formula & space group & system & functional & mean atomic volume [Å³ per atom] & measured \\
\hline
Zn₃SSe₂ & #156 & uniaxial strain ∥ [1-100]: -0.5% & DFT-PBEsol & 21.3 & - \\
HfSn3S8 & P-4m2 & - & PBE+D3(BJ) & 22.1 & - \\
Cd₂ZnTe₃ & #164 & - & vdW-DF-cx & 26.3 & - \\
ordered Sn₀.₅Si₀.₂₅Ge₀.₂₅O₂ & #47 & -1% (001) biaxial strain & AM05 & 10.6 & - \\
AsBiO₄ & #63 & - & DFT-PBE & 16.3 & AsBiO4 (P21/c): volume = 13.35 Å³/atom (diffraction) \\
Pt₃Bi₂Se₂ & #199 & uniaxial strain ∥ [110]: -1% & SevenNet-0 (machine-learned potential) & 23.0 & - \\
zinc blende AgI & - & -1.5% (001) biaxial strain & PET-OMAD-S (machine-learned potential) & 33.6 & unstrained AgI (F-43m): volume = 34.31 Å³/atom (diffraction) \\
tetragonal LaC₂ & - & - & PET-OMat-S (machine-learned potential) & 17.1 & volume = 16.95 Å³/atom (diffraction) \\
cubic SrSnO3 & Pm-3m & - & DFT-PBE & 13.9 & SrSnO3 (Pnma): volume = 13.13 Å³/atom (diffraction) \\
W₂MoSi₆ & #69 & uniaxial strain ∥ [001]: -1.5% & MACE-MPA-0 (machine-learned potential) & 13.4 & - \\
SnMoO₅ & #38 & 5 GPa & MACE-MPA-0 (machine-learned potential) & 14.0 & - \\
Al₃V₃N₈ & #174 & - & SevenNet-l3i5 (machine-learned potential) & 12.8 & - \\
AsTe & Fm-3m & +1% biaxial strain in the (001) plane & DFT (LDA) & 24.8 & - \\
8H-SiC & - & +1.5% (0001) biaxial strain & DFT-PBE & 10.8 & unstrained SiC (8-layer polytype, P63mc): volume = 10.34 Å³/atom (diffraction) \\
GdYBi₂ & #166 & - & DFT-PBE & 32.3 & - \\
ordered Sn₀.₇₅Ge₀.₂₅O₂ & #3 & uniaxial strain ∥ [010]: -1% & DFT-PBEsol & 11.2 & - \\
CoCu₃ & #65 & +3% (001) biaxial strain & DFT-PBEsol & 11.5 & - \\
Y₃Pt₂Ga₉ & #71 & +0.5% (100) biaxial strain & PET-MAD-S 1.6 (machine-learned potential) & 18.3 & - \\
PbGe₂SiO₈ & #47 & - & DFT-PBE & 10.6 & - \\
vacancy-ordered double perovskite Rb₂TeCl₆ & - & - & RPBE & 37.3 & volume = 29.77 Å³/atom (diffraction) \\
Ge2STe & Cm & -1.2% uniaxial strain along [100] & DFT-PBEsol & 22.5 & - \\
Ba2Co4P3As & Amm2 & - & DFT-PBE & 18.4 & - \\
HfSnO4 & Cmmm & - & SevenNet-l3i5 (machine-learned potential) & 12.7 & - \\
cubic CsPbBr3 & Pm-3m & +1% biaxial strain in the (111) plane & SCAN & 41.7 & unstrained CsPbBr3 (Pm-3m): volume = 40.45 Å³/atom (diffraction) \\
Si2GeP4 & P21/m & - & DFT-PBE & 22.5 & - \\
nitratine (NaNO3) & R-3c & - & DFT-PBEsol & 12.4 & volume = 12.48 Å³/atom (293 K, diffraction) \\
Sr₂BiVO₆ & #87 & - & MACE-MPA-0+D3(BJ) (machine-learned potential) & 14.0 & - \\
Bi₃AlO₆ & #44 & - & SevenNet-0 (machine-learned potential) & 14.8 & - \\
TiWO5 & I4mm & - & MACE-MPA-0 (machine-learned potential) & 18.0 & - \\
Ag3AuCu2Sn2 & Pm & - & PET-MAD-S 1.6 (machine-learned potential) & 17.5 & - \\
ordered Hf₀.₅Zr₀.₅O₂ & #88 & +3% (001) biaxial strain & DFT-r2SCAN & 11.7 & - \\
FePtPdNi & #47 & uniaxial strain ∥ [010]: +2% & EAM (force field) & 12.9 & - \\